Simulation summary

1. CdZnTe2 (space group P3m1, no. 156), (0001) in-plane biaxial strain of -0.75%: CHGNet 0.3.0 (machine-learned potential) minimum optical phonon frequency ω_min at the Γ point (imaginary modes negative) 22.19 1/cm
2. TlPbI3 (space group Pm-3m), at 2 GPa: PBEsol computed energy band gap 1.0 eV [observed: TlPbI3 (Cmcm) at ambient pressure: band gap 2.3 eV]
3. B5AlN6 (space group R3, no. 146), uniaxially strained by -1% along [0001]: PBE strain energy per atom 1.486 meV atom⁻¹, stress along the uniaxial loading direction (positive for tension) -6.811 GPa
4. cubic ZnTe: PW91 bulk elastic modulus 44 GPa [observed: bulk modulus 50 GPa]
5. CdAs2O6 (space group P-31m, no. 162), (0001) in-plane biaxial strain of +3%: GW (G0W0@PBE) computed energy band gap 3.3 eV
6. LiGaSe2 (space group Ima2, no. 46): PBEsol isotropic aggregate VS 1.905 km s⁻¹, Debye temperature derived from elastic moduli 223.6 K
7. AgF2H (space group R-3m, no. 166): revTPSS volume 14 Å3/atom
8. La4Ti3O12 (space group R-3, no. 148), (0001) in-plane biaxial strain of -2.25%: CHGNet 0.3.0+D3(BJ) (machine-learned potential) volume 12 Å3/atom [observed: unstrained La4Ti3O12 (R-3): volume 12.33 Å³/atom (diffraction)]